Calculated properties

tetragonal Ag5Au [No. 123], (110) facet, t_film = 6.1 Å | HISS (remark: doubtful) | work function: 4.27 eV
monoclinic zirconium trisulfide [No. 11], Ag_{Zr}, substituted fraction x = 1/8 | LDA (remark: doubtful: the moment doesn't fit the electron count, so bands are partly filled on this k-mesh) | net spin moment of the cell: 0.784 μB | largest spin moment on one atom: 0.156 μB
orthorhombic As3Hf4Mg4Sb [No. 38] | r2SCAN | bulk modulus: 83 GPa
tetragonal Al2EuGa2 [No. 139], (100) facet, t_film = 6.3 Å | r2SCAN | net magnetic moment: 1.46 μB per atom
Mg3Y3Pt2Al [P-62m], (10-10) surface, 12.9 Å film | PBEsol | theoretical band gap: 0.00 eV
tetragonal MgS3Zn2 [No. 119] | AM05 | theoretical smallest direct gap: 2.698 eV
tetragonal Ta2Ti [No. 139], (110) facet, t_film = 13.9 Å | HSE06 | work function: 4.79 eV
tetragonal GeNi6Te2 [No. 107] | PBEsol | lowest optical phonon at the zone centre (negative if imaginary): 74.17 cm⁻¹
hexagonal AuCu3 [No. 194], Mn_{Cu}, substituted fraction x = 1/18 | r2SCAN+rVV10 | spin polarisation near the Fermi level: -3.95 % | net spin moment of the cell: 4.231 μB | largest spin moment on one atom: 4.130 μB
rhombohedral CaMgO8Sc4 [No. 160], Bi_{Ca}, substituted fraction x = 1/4 | HSE06+SOC (remark: doubtful: the run may have ended in a false, metastable or unconverged electronic or spin state) | theoretical widest gap near the Fermi level: 3.797 eV
rhombohedral CdIn4SSb4 [No. 160], (11-20) facet, t_film = 4.5 Å | LDA (remark: doubtful: it includes the strain energy of another functional's geometry) | surface energy: 0.40 J/m²
Zr3Ni [Cmcm] | LDA (remark: doubtful: it includes the strain energy of another functional's geometry) | formation energy: -0.22 eV per atom
rhombohedral Al4CoRhRu2 [No. 160] | SevenNet-0 (machine-learned potential) | shear modulus (Hill average): 56.89 GPa | Young's modulus (Hill average): 154.8 GPa | elastic constant C11: 272.4 GPa | elastic constant C12: 146.0 GPa | elastic constant C13: 134.7 GPa | elastic constant C33: 293.7 GPa
monoclinic Ge2Pd5Pt3Si4Sn2Zr8 [No. 8] | PBEsol | mean electron effective mass: 0.71 electron masses
rhombohedral yttrium oxide [No. 167] | PBEsol | bulk modulus: 147 GPa [measured: Y2O3 (Ia-3): bulk modulus 146 GPa (powder, equation of state)]
rhombohedral As2AuCs3K2 [No. 166] | PET-MAD-S 1.6 (machine-learned potential) | elastic constant C44: 6.21 GPa | Poisson's ratio (Hill average): 0.280 | longitudinal speed of sound in a polycrystal: 2.607 km/s | transverse speed of sound in a polycrystal: 1.442 km/s | elastic Debye temperature: 144.6 K
hexagonal LaSn6Ta6 [No. 191], La_{i}^×, calculated in a cell of 26 atoms | PBEsol | density of states within about 0.4 eV of the Fermi level: 0.452 states/eV per atom
monoclinic Ca3LaO12Ti4 [No. 6], Hf_{Ti} (site 2 of 2), substituted fraction x = 1/8 | r2SCAN+D3(BJ)-ATM (remark: doubtful: it includes the strain energy of another functional's geometry) | substitution energy: -0.55 eV
tetragonal CdCsLiTe2 [No. 119] | HSE06 | theoretical band gap: 2.39 eV
orthorhombic lanthanum tantalate, C_{O} (site 3 of 4), substituted fraction x = 1/16 | PBEsol (remark: doubtful) | largest spin moment on one atom: 1.005 μB
hexagonal BaPdTe [No. 187], V_{Te}^× (site 2 of 2), 36-atom simulation cell, with respect to the elemental phases | SevenNet-0 (machine-learned potential) | formation energy: 2.80 eV
tetragonal La2MgSi3Zn4 [No. 115] | OFR2 | density of states within about 0.4 eV of the Fermi level: 0.324 states/eV per atom
cubic AgAuSb [No. 216], (110) facet, t_film = 4.5 Å | HSE06 (remark: doubtful) | work function: 4.77 eV
monoclinic Hf3N6Sc2Y [No. 12] | HSE06 | density of states within about 0.4 eV of the Fermi level: 0.203 states/eV per atom
monoclinic nickel phosphorus triselenide [No. 12], Si_{P}, substituted fraction x = 1/6 | HISS (remark: not the ground state) | theoretical widest gap near the Fermi level: 1.840 eV | theoretical gap between filled and empty levels: 0.000 eV | net spin moment of the cell: 11 μB | largest spin moment on one atom: 1.523 μB [measured: undoped NiPSe3 (C2/m): optical gap 1.2 eV]
orthorhombic InNiSr [No. 62] | PBEsol | formation energy: -0.25 eV per atom
Nb6Si5 [C2/c], Ta substituting for Nb (8-fold site), 1 in 24 | OFR2 | density of states within about 0.4 eV of the Fermi level: 0.529 states/eV per atom
orthorhombic AgAuLa3 [No. 63] | r2SCAN | bulk modulus: 39 GPa
rutile titanium dioxide [No. 136], (110) facet, t_film = 13.0 Å | HSE06 | ionization potential: 8.35 eV [measured: ionisation energy 8.2 eV ((110) face)]
trigonal Cd5HgSeTe5 [No. 156], Zn_{Hg}, substituted fraction x = 1/4 | HSE06 | theoretical widest gap near the Fermi level: 1.035 eV | theoretical gap between filled and empty levels: 1.035 eV
monoclinic As2BiSc4 [No. 11], Pb_{Bi}, substituted fraction x = 1/4 | HSE06 | density of states within about 0.4 eV of the Fermi level: 0.431 states/eV per atom
Zr5C4N [C2/m], neutral C vacancy (site 2 of 2), 30-atom cell | LDA | density of states within about 0.4 eV of the Fermi level: 0.233 states/eV per atom